Calculated properties

Cu2CdGeSSe3 [No. 8], under 1 GPa pressure by LDA → volume per atom 21 Å3/atom
HfMoS3Te [No. 156], under 4 GPa pressure by SCAN+rVV10 → volume per atom 20 Å3/atom
AlB3P4 [No. 8] by r²SCAN → volume per atom 14 Å3/atom
YTiAl4 [F-43m] by HSE06 → volume per atom 18 Å3/atom
α-Ta2C [P-3m1] by PBEsol → volume per atom 14 Å3/atom [measured: volume = 13.77 Å³/atom (293 K, diffraction)]
Sc3OsRuAu [No. 139] by PET-OMAD-S (machine-learned potential) → volume per atom 17 Å3/atom
LuBiO4 [No. 13] by r²SCAN → volume per atom 13 Å3/atom
ZrTiSi [P-62m] by r²SCAN-L → volume per atom 18 Å3/atom
MgPb2I6 [No. 12] by LDA → volume per atom 38 Å3/atom
LaZn4Ag2 [No. 139] by r²SCAN → volume per atom 18 Å3/atom
Sc3AlN4 [R-3m] by optB86b-vdW → volume per atom 11 Å3/atom
FeRh2In [No. 225] by r²SCAN → volume per atom 15 Å3/atom
Hf3ZrCN3 [No. 221], -0.8% biaxial strain parallel to (110) by PBEsol → volume per atom 12 Å3/atom
LaZnSi [No. 187] by r²SCAN+rVV10 → volume per atom 22 Å3/atom
CdZn4Se4Te [No. 44], under 1 GPa pressure by PBEsol → volume per atom 24 Å3/atom
BaAuZn2Sn [I4mm] by vdW-DF-C09 → volume per atom 23 Å3/atom
indium(III) nitride (InN) [No. 216], under uniaxial strain of +1% in the [110] direction by SOGGA11 → volume per atom 16 Å3/atom [measured: unstrained InN (P63mc): volume = 15.39 Å³/atom (diffraction)]
HfNbMo2N4 [No. 156] by PBEsol → volume per atom 10 Å3/atom
Pb2CdSe2Te [No. 156] by PBEsol → volume per atom 28 Å3/atom
Sn5GeSi3C3 [No. 8] by PBEsol → volume per atom 20 Å3/atom
MgBePH [No. 156] by MACE-MPA-0 (machine-learned potential) → volume per atom 12 Å3/atom
SrRhAl6 [No. 123] by MS-PBEl → volume per atom 20 Å3/atom
B4PAs2Sb [No. 25] by PBEsol → volume per atom 14 Å3/atom
Ga2SbBi [No. 115] by MACE-MPA-0 (machine-learned potential) → volume per atom 31 Å3/atom